[DFT-PBEsol] FePtAgNi₅ (P4/mmm, No. 123): net moment = 0.8 μB/atom
[HISS] Ga₇NP₃As₃ (R3m, No. 160): calculated band gap = 0.3 eV
[PET-OMat-S (machine-learned potential)] Zn₂STe (P3m1, No. 156), +1.2% biaxial strain in the (11-20) plane: lowest optical phonon at the zone centre (negative if imaginary) = 27.85 cm⁻¹
[DFT-r2SCAN] Li₂SnO₃ (Cmmm, No. 65), +1.2% uniaxial strain along [100]: calculated smallest direct gap = 3.304 eV
[DFT-PBEsol] Ca₄GeSe₅ (I4, No. 79): static permittivity = 22
[BLYP] Rb₂PdCuF₆ (Fm-3m, No. 225) (remark: doubtful: it includes the strain energy of another functional's geometry): energy of formation = -2.3 eV/atom
[BEEF-vdW] TaW₂Nb₂ (I4/mmm, No. 139): energy of formation = -0.1 eV/atom
[HSEsol] MgPtPdSi (F-43m, No. 216): volume = 14 Å³/atom
[DFT (LDA)] In₅Sb₃Se₃ (Pmm2, No. 25): volume = 32 Å³/atom
[DFT (LDA)] LaSb₂O₄Br (P4/mmm, No. 123): energy of formation = -2.3 eV/atom
[PET-MAD-S 1.6 (machine-learned potential)] Lu2WO6 (I-42m) (remark: without LO-TO splitting): top optical phonon = 1009 cm-1
[PET-MAD-S 1.6 (machine-learned potential)] LaAgAs (P6₃/mmc, No. 194): energy of formation = -0.9 eV/atom
[DFT-PBEsol] MgHg₂ZnTe₄ (I-42m, No. 121): volume = 32 Å³/atom
[SOGGA] SeO2 (Fdd2): volume = 14 Å³/atom; vs expt.: SeO2 (P42/mbc): volume 14.75 Å³/atom (286 K, diffraction)
[DFT-PBEsol] MgCrTeO₆ (P312, No. 149): lowest optical phonon at the zone centre (negative if imaginary) = 157.8 cm⁻¹
[PET-MAD-S 1.6 (machine-learned potential)] Tl₂NaIrF₆ (Fm-3m, No. 225) (remark: without LO-TO splitting): top optical phonon = 550 cm-1
[rev-vdW-DF2] Ga₃NPAs (P3m1, No. 156): energy of formation = -0.2 eV/atom
[vdW-DF-cx] SnWS4 (P-6m2): energy of formation = -0.5 eV/atom
[DFT-PBEsol] SrZrO₃ (C2/m, No. 12): energy of formation = -3.3 eV/atom; vs expt.: SrZrO3 (Pnma): formation enthalpy -1767.3 kJ/mol (298 K)
[DFT-HSE06] La₃LuAu₄O₄ (I4mm, No. 107): volume = 20 Å³/atom
[r²SCAN+rVV10] Ba₂SrMn₂O₈ (R-3m, No. 166), -0.75% biaxial strain in the (0001) plane: net moment = 0.3 μB/atom
[DFT-HSE06] Zn₄TaPN₆ (Cm, No. 8): density = 6.660 g/cm³, mean distance to the nearest neighbour = 1.829 Å, lattice constant a = 5.584 Å, lattice constant b = 9.541 Å, lattice constant c = 5.219 Å, β of the conventional cell = 90.31 °
[SG4] SnPbAuI₇ (P1, No. 1) (remark: doubtful): mean electron mass = 0.45 m_e
[r²SCAN+rVV10] Ga₄AlSb₅ (R3m, No. 160): hole mass (harmonic mean over directions) = 0.079 m_e